## Cu2InSb2 [P-3m1]
HSE06 hybrid DFT results
remark: without LO-TO splitting
highest-frequency Γ mode without LO–TO splitting: 179 cm⁻¹

## BIn4N2Sb3 [R3m, No. 160]
r2SCAN+D3(BJ)-ATM results
volume: 22.4 A^3/atom

## HfNi5 [Cmmm, No. 65], +1.5% isotropic strain within the (100) plane
r2SCAN meta-GGA results
lowest zone-centre optic mode frequency (negative when imaginary): 129.9 cm⁻¹

## SeTeW [C2/m, No. 12], -2% isotropic strain within the (100) plane
vdW-DF-cx results
average DOS within approximately ±0.2 eV of the Fermi level: 0.282 states/eV per atom
energy relative to the unstrained structure: 11.83 meV per atom
mean biaxial stress (tension positive): -4.067 GPa

## BKMgN2 [I-4m2, No. 119]
DFT (PBEsol) results
ρ: 1.859 g/cm3
average nearest-neighbor distance: 1.779 Å
a: 4.500 Å
unit cell dimension c: 9.019 Å
average nearest-neighbor distance at the 4-coordinate K site: 2.426 Å

## InPt2Zn [Pmm2, No. 25]
BLYP results
average DOS within approximately ±0.2 eV of the Fermi level: 0.292 states/eV per atom
avg. Fermi velocity vF: 10.43 10⁵ m/s

## Nb2GaC MAX phase [P63/mmc], +1.6% biaxial strain in the (10-10) plane
r2SCAN+D3(BJ)-ATM results
average DOS within approximately ±0.2 eV of the Fermi level: 0.421 states/eV per atom
energy relative to the unstrained structure: 7.948 meV per atom
mean biaxial stress (tension positive): 5.526 GPa

## MoPt2-type Ni2V
vdW-DF-C09 results
volume: 11.0 A^3/atom
observed: volume 11.57 Å³/atom (diffraction)